DFT results

PET-MAD-S 1.6 (machine-learned potential) predicts that Zn5Pt5Li2 [Cmm2] has a shear modulus (Hill average) of 45.79 GPa and a Young's modulus (Hill average) of 120.3 GPa.
PET-OMAD-S (machine-learned potential) predicts that TiNbN2 [P-6m2] has a shear modulus (Hill average) of 146.1 GPa, a Young's modulus (Hill average) of 371.7 GPa, an elastic constant C11 of 493.0 GPa, an elastic constant C12 of 169.3 GPa, an elastic constant C13 of 155.4 GPa and an elastic constant C33 of 503.6 GPa.
MACE-MPA-0 (machine-learned potential) gives Cd6S2Se3Te [P31m] a shear modulus (Hill average) of 14.03 GPa, a Young's modulus (Hill average) of 37.83 GPa, an elastic constant C11 of 60.66 GPa, an elastic constant C12 of 34.64 GPa, an elastic constant C13 of 27.91 GPa and an elastic constant C33 of 72.51 GPa.
GFN1-xTB (tight binding) gives wurtzite indium(III) arsenide a shear modulus (Hill average) of 14.69 GPa, a Young's modulus (Hill average) of 40.35 GPa, an elastic constant C11 of 73.50 GPa, an elastic constant C12 of 44.43 GPa, an elastic constant C13 of 37.92 GPa and an elastic constant C33 of 91.01 GPa. In experiments on InAs (F-43m), the shear modulus is 29.5 GPa (isotropic average of measured elastic constants) and the Young's modulus is 74 GPa.
CHGNet 0.3.0 (machine-learned potential) gives rutile titania a shear modulus (Hill average) of 90.82 GPa, a Young's modulus (Hill average) of 236.1 GPa, an elastic constant C11 of 246.1 GPa, an elastic constant C12 of 160.5 GPa, an elastic constant C13 of 148.8 GPa and an elastic constant C33 of 387.9 GPa. In experiments on it, the shear modulus is 108.1 GPa (rutile, isotropic polycrystalline average), the Young's modulus is 283 GPa (rutile, ceramic), the C11 is 268 GPa (single crystal, 300 K), the C12 is 177 GPa (rutile, 298 K), the C13 is 150 GPa (rutile) and the C33 is 480 GPa (rutile, 298 K).
PET-OMat-S (machine-learned potential) predicts that Cs2GeSnI6 [P4/m] has a shear modulus (Hill average) of 7.12 GPa, a Young's modulus (Hill average) of 18.63 GPa, an elastic constant C11 of 21.18 GPa, an elastic constant C12 of 11.09 GPa, an elastic constant C13 of 12.56 GPa and an elastic constant C33 of 34.68 GPa.
SevenNet-l3i5+D3(BJ) (machine-learned potential) predicts that CuCeGeH [P-3m1] (fixed CeCuSnH cell) has a shear modulus (Hill average) of 29.82 GPa, a Young's modulus (Hill average) of 75.37 GPa, an elastic constant C11 of 102.5 GPa, an elastic constant C12 of 30.52 GPa, an elastic constant C13 of 36.11 GPa and an elastic constant C33 of 72.92 GPa.
GFN1-xTB (tight binding) gives zinc-blende GaAs [F-43m] a shear modulus (Hill average) of 29.82 GPa, a Young's modulus (Hill average) of 75.92 GPa, an elastic constant C11 of 83.79 GPa, an elastic constant C12 of 41.65 GPa, an elastic constant C44 of 37.64 GPa and a Poisson's ratio (Hill average) of 0.273. In the lab, GaAs (F-43m) shows a shear modulus of 47 GPa (polycrystal, 298 K), a Young's modulus of 117 GPa, a C11 of 118.1 GPa, a C12 of 53.8 GPa (zincblende, 300 K, recommended value), a C44 of 59.4 GPa (zinc blende, 300 K) and a Poisson's ratio of 0.29 (sphalerite).
PET-OMAD-S (machine-learned potential) gives indium(III) phosphide (InP) a shear modulus (Hill average) of 31.61 GPa, a Young's modulus (Hill average) of 81.32 GPa, an elastic constant C11 of 90.39 GPa, an elastic constant C12 of 49.94 GPa and an elastic constant C44 of 42.64 GPa. In experiments on it, the shear modulus is 34 GPa, the Young's modulus is 93.8 GPa (zincblende, isotropic polycrystal average), the C11 is 101.1 GPa (298 K), the C12 is 57.6 GPa (cubic ZnS structure) and the C44 is 45.6 GPa.
PET-OMAD-S (machine-learned potential) predicts that zinc telluride (ZnTe) has a shear modulus (Hill average) of 23.11 GPa, a Young's modulus (Hill average) of 59.91 GPa, an elastic constant C11 of 68.45 GPa, an elastic constant C12 of 39.31 GPa and an elastic constant C44 of 31.48 GPa. Experiment gives ZnTe (F-43m) a shear modulus of 23 GPa (polycrystal, 298 K), a Young's modulus of 61.1 GPa, a C11 of 71.5 GPa (cubic, single crystal, 298 K), a C12 of 40.9 GPa (cubic) and a C44 of 31.2 GPa (300 K).
PET-OMat-S (machine-learned potential) gives Hf4CAs4 [I4/mmm] a shear modulus (Hill average) of 14.34 GPa, a Young's modulus (Hill average) of 40.72 GPa, an elastic constant C11 of 135.8 GPa, an elastic constant C12 of 76.39 GPa, an elastic constant C13 of 56.34 GPa and an elastic constant C33 of 118.8 GPa.
PET-OMat-S (machine-learned potential) predicts that Fe3Co2Ni [P4/mmm] has a shear modulus (Hill average) of 36.17 GPa, a Young's modulus (Hill average) of 101.0 GPa, an elastic constant C11 of 171.7 GPa, an elastic constant C12 of 170.9 GPa, an elastic constant C13 of 150.6 GPa and an elastic constant C33 of 184.4 GPa.
MACE-MPA-0 (machine-learned potential) gives NbZrCSi [R3m] a shear modulus (Hill average) of 61.30 GPa, a Young's modulus (Hill average) of 161.5 GPa, an elastic constant C11 of 252.9 GPa, an elastic constant C12 of 103.6 GPa, an elastic constant C13 of 110.1 GPa and an elastic constant C33 of 186.6 GPa.
MACE-MPA-0 (machine-learned potential) predicts that Ti3NbSi2Ge2 [Pmmm] has a shear modulus (Hill average) of 49.18 GPa and a Young's modulus (Hill average) of 131.6 GPa.
MACE-MPA-0 (machine-learned potential) gives Zr2Hf2N3 [R3m] a shear modulus (Hill average) of 90.06 GPa, a Young's modulus (Hill average) of 237.1 GPa, an elastic constant C11 of 378.0 GPa, an elastic constant C12 of 143.3 GPa, an elastic constant C13 of 137.4 GPa and an elastic constant C33 of 347.9 GPa.
PET-OMat-S (machine-learned potential) predicts that NbSrO3 [Pm-3m] (fixed SrFeO3 cell) has a shear modulus (Hill average) of 90.49 GPa, a Young's modulus (Hill average) of 247.7 GPa, an elastic constant C11 of 591.3 GPa, an elastic constant C12 of 174.8 GPa, an elastic constant C44 of 47.75 GPa and a Poisson's ratio (Hill average) of 0.368.
MACE-MPA-0 (machine-learned potential) gives Ga3As2Sb [P3m1] a shear modulus (Hill average) of 26.39 GPa, a Young's modulus (Hill average) of 67.64 GPa, an elastic constant C11 of 92.79 GPa, an elastic constant C12 of 32.82 GPa, an elastic constant C13 of 26.81 GPa and an elastic constant C33 of 106.9 GPa.
PET-OMat-S (machine-learned potential) predicts that Mg2STe [R3m] has a shear modulus (Hill average) of 13.56 GPa, a Young's modulus (Hill average) of 36.75 GPa, an elastic constant C11 of 65.79 GPa, an elastic constant C12 of 32.89 GPa, an elastic constant C13 of 27.49 GPa and an elastic constant C33 of 71.84 GPa.
PET-OMat-S (machine-learned potential) predicts that V3As2Se3 [P-62m] (remark: not the ground state) has a shear modulus (Hill average) of 23.11 GPa, a Young's modulus (Hill average) of 62.24 GPa, an elastic constant C11 of 159.4 GPa, an elastic constant C12 of 82.51 GPa, an elastic constant C13 of 33.25 GPa and an elastic constant C33 of 69.33 GPa.
GFN1-xTB (tight binding) predicts that Co3IrSi4 [R3] has a shear modulus (Hill average) of 62.48 GPa, a Young's modulus (Hill average) of 167.2 GPa, an elastic constant C11 of 260.6 GPa, an elastic constant C12 of 138.7 GPa, an elastic constant C13 of 129.4 GPa and an elastic constant C33 of 238.0 GPa.
DFT-PBEsol predicts that Cd2SSe [R3m] has a shear modulus (Hill average) of 16.39 GPa, a Young's modulus (Hill average) of 44.85 GPa, an elastic constant C11 of 83.93 GPa, an elastic constant C12 of 45.35 GPa and an elastic constant C13 of 40.55 GPa.
MACE-MPA-0 (machine-learned potential) gives magnesium hafnate (MgHfO3) [C2/m] a shear modulus (Hill average) of 52.16 GPa, a Young's modulus (Hill average) of 137.6 GPa, a Poisson's ratio (Hill average) of 0.319, a longitudinal speed of sound in a polycrystal of 5.500 km/s, a transverse speed of sound in a polycrystal of 2.834 km/s and an elastic Debye temperature of 403.6 K.
SevenNet-0 (machine-learned potential) gives yttrium orthoaluminate (YAlO3) [R3m] a shear modulus (Hill average) of 68.39 GPa, a Young's modulus (Hill average) of 180.7 GPa, an elastic constant C11 of 228.8 GPa, an elastic constant C12 of 118.7 GPa, an elastic constant C13 of 140.4 GPa and an elastic constant C33 of 273.7 GPa.
PET-OMat-S (machine-learned potential) predicts that In3Au7 [C2] has a shear modulus (Hill average) of 11.68 GPa, a Young's modulus (Hill average) of 33.49 GPa, a Poisson's ratio (Hill average) of 0.434, a longitudinal speed of sound in a polycrystal of 2.609 km/s, a transverse speed of sound in a polycrystal of 0.890 km/s and an elastic Debye temperature of 112.1 K.
PET-OMat-S (machine-learned potential) predicts that Ga5In2As2Sb5 [Cm] has a shear modulus (Hill average) of 25.93 GPa and a Young's modulus (Hill average) of 64.88 GPa.
GFN1-xTB (tight binding) gives zinc-blende AlAs [F-43m] a shear modulus (Hill average) of 27.50 GPa, a Young's modulus (Hill average) of 72.47 GPa and an energy relative to the P63/mmc structure of 40.77 meV/atom. In the lab, it shows a shear modulus of 42.4 GPa and a Young's modulus of 116 GPa.
PET-MAD-S 1.6 (machine-learned potential) gives cinnabar mercuric telluride a shear modulus (Hill average) of 7.19 GPa, a Young's modulus (Hill average) of 18.56 GPa, an elastic constant C11 of 24.17 GPa, an elastic constant C12 of 5.00 GPa, an elastic constant C13 of 12.43 GPa and an elastic constant C33 of 29.14 GPa. When HgTe (F-43m) is measured, the shear modulus is 14.7 GPa and the Young's modulus is 39.4 GPa (290 K, Hill average from single-crystal stiffnesses).
MACE-MPA-0 (machine-learned potential) gives Y4P2Se3 [P-6m2] a shear modulus (Hill average) of 15.54 GPa, a Young's modulus (Hill average) of 42.60 GPa, an elastic constant C11 of 85.01 GPa, an elastic constant C12 of 56.05 GPa, an elastic constant C13 of 28.07 GPa and an elastic constant C33 of 102.0 GPa.
PET-OMat-S (machine-learned potential) predicts that CrWTa2N2 [P4mm] has a shear modulus (Hill average) of 160.6 GPa, a Young's modulus (Hill average) of 410.6 GPa, an elastic constant C11 of 527.1 GPa, an elastic constant C12 of 266.5 GPa, an elastic constant C13 of 175.0 GPa and an elastic constant C33 of 502.8 GPa.
SevenNet-l3i5 (machine-learned potential) predicts that Al5NiPt4 [P3m1] has a shear modulus (Hill average) of 19.29 GPa, a Young's modulus (Hill average) of 55.24 GPa, an elastic constant C11 of 132.7 GPa, an elastic constant C12 of 128.1 GPa, an elastic constant C13 of 125.1 GPa and an elastic constant C33 of 250.4 GPa.
PET-OMat-S (machine-learned potential) gives CsRbCa2Cl6 [P4/mmm] a shear modulus (Hill average) of 12.83 GPa, a Young's modulus (Hill average) of 32.66 GPa, an elastic constant C11 of 51.82 GPa, an elastic constant C12 of 10.11 GPa, an elastic constant C13 of 9.88 GPa and an elastic constant C33 of 51.97 GPa.
EAM (force field) gives Cu6PtNi [Fm-3m] a shear modulus (Hill average) of 62.45 GPa, a Young's modulus (Hill average) of 164.9 GPa, an elastic constant C11 of 198.5 GPa, an elastic constant C12 of 130.7 GPa and an elastic constant C44 of 93.94 GPa.